Computed values

r²SCAN gives MoTi4Se4 (I4/m) a Ti 3d PDOS at EF (states/eV/Ti atom) of 0.83, a Mo 4d PDOS at EF (states/eV/Mo atom) of 0.20 and a Se 4p PDOS at EF (states/eV/Se atom) of 0.063.
r²SCAN+U gives Nb2Ti2Cu3O12 (C2/m) a net magnetization of 0.00 μ_B/atom.
r²SCAN predicts that MoHfN2 (Pnma) has an interband part of Im ε(ω) at a photon energy of 0.5 eV of 31, an interband part of Im ε(ω) at a photon energy of 0.75 eV of 21, an interband part of Im ε(ω) at a photon energy of 1 eV of 14, an interband part of Im ε(ω) at a photon energy of 1.25 eV of 13, an interband part of Im ε(ω) at a photon energy of 1.5 eV of 13 and an interband part of Im ε(ω) at a photon energy of 2 eV of 12.
r²SCAN gives Y2RhSb (Amm2) a bare plasma frequency ωpl of 1.78 eV, a root mean square (RMS) electron velocity on the Fermi surface of 3.08 ×10⁵ m/s, a figure of merit ρ0λ of 54.3 ×10⁻¹⁶ Ω m², a minimum plasma frequency of 0.85 eV, a largest principal plasma frequency of 2.16 eV and a resistivity–mean free path product along the best axis of 35.8 ×10⁻¹⁶ Ω m².
r²SCAN+rVV10 predicts that InBa3Sb3 (Pnma) has a heat of formation of -1.12 eV atom⁻¹.
r²SCAN gives β-BBO (BaB2O4) a ΔE(VB1–VB2) of 0.00 eV.
r²SCAN+rVV10 predicts that NpSr2K3S6 (C2/m) has a net magnetization of 0.00 μ_B/atom.
r²SCAN predicts that Co3CrZr2 (R-3m) has a normalized volume derivative of the magnetic moment, (V/M)(dM/dV) of 2.14 and a bulk modulus of 139 GPa.
r²SCAN gives AlGdCO (R-3m) a calculated band gap of 0.35 eV.
r²SCAN gives Ta3Ru4Cu (Pmmm) a heat of formation of -0.35 eV atom⁻¹.
r²SCAN+rVV10 gives Tl4SeCl2 (I-42d) a 6s orbital population per Tl atom (occupied states) of 1.8, a Tl 6s-band center vs. VBM (occupied states) of -4.58 eV, a 6p orbital population per Tl atom (occupied states) of 0.9, a 4p orbital population per Se atom (occupied states) of 4.5, a Se 4p-band center vs. VBM (occupied states) of -1.45 eV and a 3p orbital population per Cl atom (occupied states) of 5.4.
r²SCAN predicts that ZnRh3O6 (Cmmm) has a Zn 3d PDOS at EF (states/eV/Zn atom) of 0.053, a Rh 4d PDOS at EF (states/eV/Rh atom) of 0.91 and an O 2p PDOS at EF (states/eV/O atom) of 0.30.
r²SCAN predicts that Ni12GeB5 (Immm) has a L* of 81, a CIELAB a* (+ red, − green) of -1, a CIE b* of 4 and a C* value in CIELAB color space of 4.
Experimentally, CsHSO4 (P21/c) has a volume of 16.35 Å³/atom (diffraction). r²SCAN gives monoclinic CsHSO4 an average volume per atom of 16.6 Å^3/atom.
r²SCAN+U predicts that CrMgK2F6 (I4/mmm) has a 3p orbital population per K atom (occupied states) of 6.0, a K 3p-band center vs. VBM (occupied states) of -14.19 eV, a 3d orbital population per Cr atom (occupied states) of 4.3, a Cr 3d-band center vs. VBM (occupied states) of -1.84 eV, a 2p orbital population per F atom (occupied states) of 5.8 and a F 2p-band center vs. VBM (occupied states) of -5.99 eV.
r²SCAN gives Sr6Ag2N (P21/c) a mean atoms-in-molecules (AIM) charge on Sr of 1.14 e, a mean atoms-in-molecules (AIM) charge on Ag of -2.38 e and a mean atoms-in-molecules (AIM) charge on N of -2.07 e.
r²SCAN+rVV10 gives Rb2AsBr5 (I4mm) an energy above hull (E_hull) of 31 meV per atom, a cohesive energy of the solid of 2.77 eV atom⁻¹ and a ρ_calc of 3.81 g/cm3.
r²SCAN gives AlZnIrTi (F-43m) an E_coh (SOC) of 4.76 eV atom⁻¹.
r²SCAN predicts that Zn4CaSr (Imm2) has an interband part of Im ε(ω) at a photon energy of 3 eV of 7.9 and an interband part of Im ε(ω) at a photon energy of 5 eV of 3.9.
As measured, GaCoFe2 (Fm-3m) has a volume of 11.99 Å³/atom (diffraction). r²SCAN gives inverse Heusler GaCoFe2 an average volume per atom of 11.8 Å^3/atom.
r²SCAN gives Zn2Ti4O (Fd-3m) a R(450 nm) of 55 %, a R(550 nm) of 54 %, a R(633 nm) of 52 % and a R(650 nm) of 52 %.
r²SCAN predicts that Sn-119 Mossbauer data on SnGa3LaS7 (P2_1/c) has a chemical isomer shift of tin relative to SnO2 or CaSnO3 of 3.77 mm/s, a Sn quadrupole splitting of 0.70 mm/s, a principal component of the electric field gradient at the tin site of -8.47 ×10²¹ V/m² and an electric field gradient asymmetry η at the tin nucleus of 0.06.
r²SCAN gives Al3FeCa (Pm-3m) an average volume per atom of 18.8 Å^3/atom.
r²SCAN predicts that ZnTi8 (I4/mmm) has a R(450 nm) of 51 %, a R(550 nm) of 55 %, a R(633 nm) of 57 % and a R(650 nm) of 58 %.
r²SCAN+U predicts that LaYCr2O8 (I-4m2) has a ρ_calc of 4.52 g/cm3.
r²SCAN gives AmCs3F7 (Cm) an n-type DOS effective mass of 15 mₑ, an effective DOS Nc (T = 300 K) of 1.5e+21 cm^-3, an energy separation to the next conduction band of the same spin of 0.24 eV, an energy separation to the opposite-spin conduction band minimum of 1.96 eV, a density of states effective mass of holes of 18 mₑ and an effective density of states at the valence band edge at 300 K of 1.9e+21 cm^-3.
r²SCAN gives AuAgLa (Immm) a density of states at the Fermi level with spin-orbit coupling of 0.71 per eV per atom.
r²SCAN gives Zn2IrMg3Y3 (P-62m) a real part of the dielectric function at 633 nm of -5.7 and an imaginary part of the relative permittivity at 633 nm of 13.
HSE predicts that PbCa5Se6 (C2/m) has a calculated band gap of 3.10 eV.
r²SCAN+rVV10 gives Bi8Zn3La4 (I-42m) an interband part of Im ε(ω) at a photon energy of 3 eV of 21 and an interband part of Im ε(ω) at a photon energy of 5 eV of 6.6.
r²SCAN shifted to the HSE06 gap predicts that Yb2Se3O12 (P2_1/c) has a long-wavelength refractive index of 1.57, a high-frequency dielectric constant ε∞ of 2.48, a real refractive index (589 nm) of 1.59, a long-wavelength Δn of 0.001, a birefringence Δn at 589 nm of 0.001 and an Abbe coefficient of 70.
r²SCAN predicts that In2SrF6 (C2/c) has a conduction-band effective mass at 3° from the c axis of 0.68 mₑ, an electron effective mass at 3° from the normal to the bc plane of 1.1 mₑ and a b-axis electron effective mass of 5.9 mₑ.